r²SCANh run on Ga2Te5 (digallium pentatelluride) (space group #36), +1.6% [100] uniaxial strain, lateral dimensions fixed finished: computed bandgap = 1.31 eV; vs experiment: Ga2Te5 (I4/m): smallest direct gap = 1.36 eV (film, optical absorption corrected for scattering)
SOGGA11 run on C6H14P4O4Te2 (space group #2) finished: computed bandgap = 0.61 eV